Compound & Symmetry & Functional & Result & experiment \\
\hline
AgMn(SO4)2 & C2/m & r2SCAN+U & maximum atomic magnetic moment μ_max 3.64 Bohr magnetons; saturation magnetisation μ_0M_s 0.30 T; modulus of the electron spin polarization P(EF) 100 %; magnetic energy difference ΔE = E_other − EFM (lowest-energy other order) 6 meV per magnetic atom & - \\
Na3In2Bi3 & Cmcm & r2SCAN+rVV10 & decomposition energy ΔEd (compound minus competing phases) 5 meV per atom & - \\
orthorhombic inverse perovskite Sr₃SiO & - & r2SCAN & volume per atom 25.7 A^3/atom & volume 25.54 Å³/atom (diffraction) \\
RuMn₂Ge & F4̄3m & r2SCAN & magnetic moment per atom 0.00 μ_B/atom & - \\